PBE predicts that CdS (P63/mmc) has a total magnetic moment per atom of 0.0 Bohr magnetons per atom.
PBE gives orthorhombic ReZrP (Pnma, orthorhombic) a total magnetic moment per atom of 0.0 Bohr magnetons per atom.
r2SCAN gives cubic NiH (Pm3̄m, cubic) a total magnetic moment per atom of 0.1 Bohr magnetons per atom.
r2SCAN predicts that trigonal GaPd₂LiO₆ (P3̄1m, trigonal) has a total magnetic moment per atom of 0.0 Bohr magnetons per atom.
r2SCAN+U gives monoclinic Ni₅O₁₂As₂ (C2, monoclinic) a total magnetic moment per atom of 0.1 Bohr magnetons per atom.
optB86b-vdW gives WO3 (R3c) a total magnetic moment per atom of 0.0 Bohr magnetons per atom.
r2SCAN gives hexagonal NiLa₃Sb₅ (P6₃/mcm, hexagonal) a total magnetic moment per atom of 0.0 Bohr magnetons per atom.
r2SCAN predicts that double perovskite OsCrSr₂O₆ (R3̄, rhombohedral) has a total magnetic moment per atom of 0.0 Bohr magnetons per atom. When OsCrSr2O6 (R-3) is measured, the saturation moment per atom is 0.022 μB (polycrystal, 4.5 K, vibrating-sample magnetometry up to 35 T).
r2SCAN gives monoclinic Cd₂P₃I (C2/c, monoclinic) a total magnetic moment per atom of 0.0 Bohr magnetons per atom.
r2SCAN+U gives monoclinic NiCs₂O₃ (C2/c, monoclinic) a total magnetic moment per atom of 0.3 Bohr magnetons per atom.
PBE predicts that rhombohedral ScAlB₂O₆ (R3̄, rhombohedral) has a total magnetic moment per atom of 0.0 Bohr magnetons per atom.
r2SCAN gives NbMnGe (P-62m) a total magnetic moment per atom of 0.0 Bohr magnetons per atom.
HSE06 gives triclinic Ta₃Lu₅O₆N₆ (P1, triclinic) a total magnetic moment per atom of 0.0 Bohr magnetons per atom.
r2SCAN+U gives rhombohedral ReVBr₆ (R3, rhombohedral) a total magnetic moment per atom of 0.0 Bohr magnetons per atom.
r2SCAN predicts that orthorhombic RuMg₂B₂ (Immm, orthorhombic) has a total magnetic moment per atom of 0.0 Bohr magnetons per atom.
PBEsol gives trigonal Ta₄Cs₂O₁₁ (P3m1, trigonal) a total magnetic moment per atom of 0.0 Bohr magnetons per atom.
r2SCAN predicts that tetragonal FeMn₈Ge (I4₁/amd, tetragonal) has a total magnetic moment per atom of 0.0 Bohr magnetons per atom.
r2SCAN+rVV10 predicts that hexagonal Cd₃KCs₂As₃ (P6₃/mcm, hexagonal) has a total magnetic moment per atom of 0.0 Bohr magnetons per atom.
r2SCAN+U predicts that monoclinic Co₂Cu₅O₇ (C2/m, monoclinic) has a total magnetic moment per atom of 0.0 Bohr magnetons per atom.
r2SCAN gives monoclinic BaB₄O₇ (C2, monoclinic) a total magnetic moment per atom of 0.0 Bohr magnetons per atom.
r2SCAN+rVV10 predicts that rhombohedral Bi₂YbTe₄ (R3̄m, rhombohedral) has a total magnetic moment per atom of 0.0 Bohr magnetons per atom.
r2SCAN+rVV10 predicts that triclinic GaFeBaSe₄ (P1, triclinic) has a total magnetic moment per atom of 0.0 Bohr magnetons per atom.
r2SCAN+rVV10 predicts that cubic PaTlS₃ (Pm3̄m, cubic) has a total magnetic moment per atom of 0.0 Bohr magnetons per atom.
r2SCAN+U gives monoclinic Mn₃KO₆ (P2/m, monoclinic) (remark: the magnetic order is undecided) a total magnetic moment per atom of 0.1 Bohr magnetons per atom.
r2SCAN+rVV10 gives monoclinic Y₂TlFrTe₄ (P2/m, monoclinic) a total magnetic moment per atom of 0.0 Bohr magnetons per atom.
PBE predicts that Rb3LuCl6 (R-3c) has a total magnetic moment per atom of 0.0 Bohr magnetons per atom.
HSE06 predicts that hexagonal Al₃O₆B (P6₃/m, hexagonal) has a total magnetic moment per atom of 0.0 Bohr magnetons per atom.
r2SCAN+D4 gives monoclinic C₄H₆S₆ (C2, monoclinic) a total magnetic moment per atom of 0.0 Bohr magnetons per atom.
PBE gives hexagonal Co₃Mn₃YP₄ (P6̄m2, hexagonal) a total magnetic moment per atom of 0.0 Bohr magnetons per atom.
r2SCAN gives tetragonal Al₂Zn₂La (I4/mmm, tetragonal) a total magnetic moment per atom of 0.0 Bohr magnetons per atom.
r2SCAN gives SrGe2N2 (P-3m1) a total magnetic moment per atom of 0.0 Bohr magnetons per atom.
r2SCAN0 predicts that orthorhombic BeLiCl₃ (C222, orthorhombic) has a total magnetic moment per atom of 0.0 Bohr magnetons per atom.